First-principles data

Compound  Space group  System  Theory  Remark  Result  expt.
VNb₄Ta₃C₅N₃  Cm, No. 8  -  r²SCAN+SOC  -  calculated band gap 0.0 eV  -
GeSe2  Fdd2  -  DFT-PBE  doubtful: it includes the strain energy of another functional's geometry  formation energy from the elements -0.2 eV per atom  GeSe2 (P21/c): formation enthalpy = -102 kJ/mol (by combustion calorimetry in fluorine)
RuIrSi2  P4/mmm  (110) surface, 6.3 Å film  DFT-r2SCAN  -  avg. NN distance r_NN 2.485 Å; geometric slab thickness excluding atomic radii 4.290 Å; shortest interatomic distance 2.402 Å  -
ordered Sc₀.₇₅In₀.₂₅N  Pmmm, No. 47  neutral In vacancy, 32-atom host supercell, chemical potentials taken from the elemental phases  DFT-r2SCAN  doubtful: it includes the strain energy of another functional's geometry  defect formation energy 5.0 eV  -
AlAgSb₄O₁₂  P2/m, No. 10  -  r²SCAN+D3(BJ)  doubtful  near-Fermi-level density of states (DOS, window half-width ≈ 0.4 eV) 0.053 states/eV per atom  -
ordered Ta₀.₅Nb₀.₅WMo  Amm2, No. 38  (010) slab, 9.0 Å thin film  DFT-PBEsol  -  near-Fermi-level density of states (DOS, window half-width ≈ 0.2 eV) 0.724 states/eV per atom  -
PdTa₂S₆  C2/m, No. 12  free-standing 2D crystal, 1L  DFT-r2SCAN  -  work function φ 5.6 eV  -
In2GaAlP4  P3m1  neutral Ga interstitial, 32-atom cell, from the pure elements  DFT-PBE  doubtful: it includes the strain energy of another functional's geometry  defect formation energy 2.7 eV  -
Cd₃STe₂  I4̄m2, No. 119  (100) slab, 6.8 Å thin film  DFT-PBE  -  surface energy σ 0.2 J m⁻²  -
Al₃YN₄  Pmmm, No. 47  -  DFT-r2SCAN  -  formation energy from the elements -1.3 eV per atom  -
PbSbS₂Br  C2/m, No. 12  substitutional P impurity at the S site (4-fold site), 1-in-12 replacement  DFT-PBEsol  -  calculated largest gap near E_F 0.791 eV; calculated energy gap between occupied and unoccupied states 0.000 eV  -
TlNaGeF₆  F4̄3m, No. 216  -  DFT-PBEsol  doubtful  electron band mass 1.77 m0  -
YCl  R3̄m, No. 166  free-standing 2D crystal, 3 ML  DFT (LDA)  -  work function φ 5.0 eV  -
beta-Ga₂O₃  C2/m, No. 12  (100) slab, 11.9 Å thin film  HSE06@PBE  -  EA 4.4 eV  electron affinity = 4 eV (single crystal, (100) face, photoemission spectroscopy)
TaZnNa₂O₄  P6̄m2, No. 187  substitutional N impurity at the O site (next to 3 Ta), N doping level: 6.25%  DFT-r2SCAN  doubtful  near-Fermi-level density of states (DOS, window half-width ≈ 0.4 eV) 0.116 states/eV per atom  -
ordered Zr₀.₅Ti₀.₅NbN₂  C2/m, No. 12  (010) slab, 6.3 Å thin film  PET-MAD-S 1.6 (machine-learned potential)  -  surface energy σ 2.6 J m⁻²  -
Al4SbPAs2  Pm  -  DFT-PBE  doubtful  static dielectric constant ε_0 12  -
SnS₂  -  free-standing 2D crystal  DFT-PBE  -  EA 5.4 eV  -
ordered Cd₀.₆Zn₀.₄S₀.₈Se₀.₂  Cm, No. 8  neutral S vacancy (site 3 of 4), 30-atom host supercell, chemical potentials taken from the elemental phases  SevenNet-l3i5 (machine-learned potential)  -  defect formation energy 3.2 eV  -
Nb₃TiC₂N₂  P6̄m2, No. 187  -  DFT-r2SCAN  -  lowest zone-centre optic mode frequency (negative when imaginary) 106.7 cm^-1  -
HfMg₄Ca  P6̄m2, No. 187  -  MACE-MPA-0 (machine-learned potential)  -  bulk modulus B 39 GPa  -
LaB₄C₂  Amm2, No. 38  substitutional Hf impurity at the La site, 1-in-4 replacement  DFT-PBE  -  unit cell dimension a 3.929 Å; lattice parameter b 5.947 Å; c-axis length 5.711 Å; average bond length at the dopant site (24 nearest neighbors) 2.998 Å; ΔV/V (per-atom volumes) -1.235 %  -
TlAlF4  P4/mmm  -  DFT-PBEsol  -  unit cell dimension a 3.650 Å; c-axis length 6.326 Å; theoretical density 6.055 g/cm^3; avg. NN distance r_NN 1.987 Å; average distance between Tl and its 8 nearest neighbours 2.928 Å  a = 3.61, c = 6.37 Å (KAlF4 type), density = 6.09 g/cm³ (tetragonal)
Hf₂SnO₆  C222, No. 21  -  RPBE  -  formation energy from the elements -2.5 eV per atom  -
RhGe  Pnma, No. 62  (100) slab, 8.6 Å thin film  DFT-PBE  -  avg. NN distance r_NN 2.469 Å; geometric slab thickness excluding atomic radii 7.602 Å; shortest interatomic distance 2.434 Å  -
Ge₃N₄  I4̄3d, No. 220  substitutional Sb impurity at the Ge site, 1-in-12 replacement  DFT (LDA)  doubtful  total magnetic moment per cell 0.436 Bohr magnetons; maximum local spin moment 0.078 Bohr magnetons  -
cubic BaCl2  Fm-3m  Na substituting for Ba, 1 in 8  DFT-PBEsol  -  calculated largest gap near E_F 5.118 eV; calculated energy gap between occupied and unoccupied states 0.000 eV  -
CoPd  Fd-3m  -  PET-OMat-S (machine-learned potential)  -  atomic volume 13 A^3/atom  -
Cu₅Au₂Pd  P4/mmm, No. 123  substitutional Mg impurity at the Au site (next to 8 Cu and 4 Pd), 1-in-8 replacement  DFT-r2SCAN  -  substitutional energy -0.6 eV  -
RuReTa₂  Fm3̄m, No. 225  (110) slab, 6.8 Å thin film  DFT-PBEsol  -  near-Fermi-level density of states (DOS, window half-width ≈ 0.2 eV) 0.811 states/eV per atom  -
WMgSr₂O₆  I4/m, No. 87  (100) slab, 11.3 Å thin film  DFT-r2SCAN  -  EA 3.2 eV  -
ordered SnSe₀.₅Te₀.₅  R3̄m, No. 166  (112̄0) slab, 4.4 Å thin film  DFT (LDA)  -  EA 4.0 eV  -